Calculated properties

Within PBEsol, Cs4MoWO4S4 (C2) is found to have a Hill shear modulus of 5.63 GPa, an isotropic Young's modulus in the Voigt–Reuss–Hill (VRH) scheme of 14.82 GPa, a max. Γ phonon freq. (computed cell) of 884.8 cm^-1, an alloy formation enthalpy from the C2/c parent compounds Cs$_{2}$MoO$_{2}$S$_{2}$ and Cs$_{2}$WO$_{2}$S$_{2}$ of 0.034 meV per atom, a Voigt-Reuss-Hill Poisson ratio ν$_{VRH}$ of 0.316 and a speed of sound (longitudinal, polycrystalline) of 2.230 km s⁻¹. ordered In0.25Ga0.25Al0.5N (R-3m, No. 166) was studied in LDA (VWN), where its theoretical lowest direct band-gap energy E$_{dir}$ equals 2.324 eV. In the lab, TlGaTe2 (I4/mcm) shows a volume of 30.48 Å³/atom (diffraction). Within r2SCAN+rVV10, trigonal TlGaTe$_{2}$ (P3m1) is found to have an atomic volume of 33.4 Å3/atom. hexagonal La$_{2}$Ag$_{6}$AlGa$_{3}$ (P-6m2) was studied in vdW-DF3-opt1, where its atomic volume equals 20.0 Å3/atom. Within LDA, Cu6In2N (Fm-3m) (on the lattice of Ni6In2N) is found to have a theoretical VBM–CBM gap of 0.00 eV. trigonal SrOs$_{2}$O$_{6}$ (P-31m) ((0001) plane strained biaxially by +0.5%) was studied in r²SCAN, where its unit-cell parameter a equals 5.331 angstrom, its cell length c equals 5.092 angstrom, its theoretical density equals 7.473 g cm⁻³, its mean nearest-neighbor separation equals 2.015 angstrom, its shortest bond length from Os to its first coordination sphere equals 1.948 angstrom and its longest Os bond length in the first coordination shell equals 1.948 angstrom. Within HSE06, orthorhombic Ag$_{2}$GeSSe$_{2}$ (Cmc2$_{1}$) is found to have a ΔE$_{f}$ of -0.28 eV per atom. Within LDA, Ga2TeSe (R3m) (-1.5% biaxial strain in the (0001) plane) is found to have an atomic volume of 25.7 Å3/atom. Within PBEsol, monoclinic LaScGe$_{2}$O$_{7}$ (C2) is found to have a bulk modulus B$_{0}$ of 118 GPa. Within PBEsol+DMFT, TaNbGe (Fmmm) is found to have a largest local d moment surviving at long times in the paramagnet of 0.081 μB, a max. instantaneous d moment of 1.732 μB and a quasiparticle mass renormalisation of 1.059. Within HSE06, tetragonal Ni$_{2}$AuAg$_{3}$ (P4/mmm) is found to have a theoretical VBM–CBM gap of 0.00 eV. hexagonal Ti$_{2}$RhPtAl$_{2}$ (P-6m2) was studied in rev-vdW-DF2, where its atomic volume equals 14.9 Å3/atom. Within LDA, tetragonal In$_{3}$PAs$_{2}$ (I4/mmm) is found to have a density of electronic states g(E) within roughly 0.2 eV on either side of the Fermi level of 0.540 states/eV per atom. HfVTi2N4 (Pmm2) was studied in OFR2, where its atomic volume equals 9.7 Å3/atom. tetragonal RaAuSF (P4/nmm) was studied in PET-MAD-S 1.6 (machine-learned potential) (remark: without LO-TO splitting), where its top zone-centre optical mode equals 257 cm^-1. Within PBEsol, tetragonal In$_{4}$Ga$_{3}$AlSb$_{8}$ (P-4m2) is found to have a lowest zone-centre optic mode frequency (negative when imaginary) of 27.09 cm^-1, a mean κ$_{lat}$ (T = 300 K) of 10.25 W/m-K, a phonon thermal conductivity κ$_{ph}$ in the plane normal to c at 300 K of 11.31 W/m-K, a c-axis κ$_{lat}$ at 300 K of 8.138 W/m-K and a lattice thermal conductivity (κ$_{xx}$ + κ$_{yy}$ + κ$_{zz}$)/3 at 300 K with one isotope per element of 10.33 W/m-K. orthorhombic Hf$_{2}$ZrGa$_{3}$Al$_{6}$ (Fmmm) ((001) plane strained biaxially by -0.8%) was studied in r²SCAN, where its density of electronic states g(E) within roughly 0.4 eV on either side of the Fermi level equals 0.290 states/eV per atom, its energy difference ΔE with respect to the unstrained lattice equals 2.099 meV per atom and its average in-plane stress (tensile positive) equals -2.513 GPa. Within PBEsol, monoclinic ZnC$_{4}$H$_{4}$O$_{4}$ (C2) is found to have a ΔE$_{f}$ of -0.81 eV per atom. monoclinic Sr$_{2}$Mg$_{2}$Ag$_{2}$Si$_{3}$Ge (C2) was studied in r²SCAN, where its lowest zone-centre optic mode frequency (negative when imaginary) equals 80.02 cm^-1. Within M08-HX, trigonal Ga$_{4}$Te$_{3}$Se (P3m1) (1.5 GPa) is found to have a theoretical lowest direct band-gap energy E$_{dir}$ of 3.473 eV. Within r²SCAN, hexagonal MgTiAu$_{2}$Si$_{2}$ (P-6m2) (keeping the MgScAu$_{2}$Si$_{2}$ lattice) is found to have a magnetization M of 0.06 μ_B/atom. tetragonal TiCu$_{4}$Al$_{3}$ (P4/mmm) was studied in PET-OMat-S (machine-learned potential), where its atomic volume equals 13.5 Å3/atom. Within HISS, tetragonal Mg$_{2}$AgGaTe$_{4}$ (I-42m) (uniaxial strain ε = +1.5% along [001]) (remark: without LO-TO splitting) is found to have a top zone-centre optical mode of 265 cm^-1. Within HSE06+D3(BJ), SnGe5P6 (Cm) is found to have an atomic volume of 21.3 Å3/atom.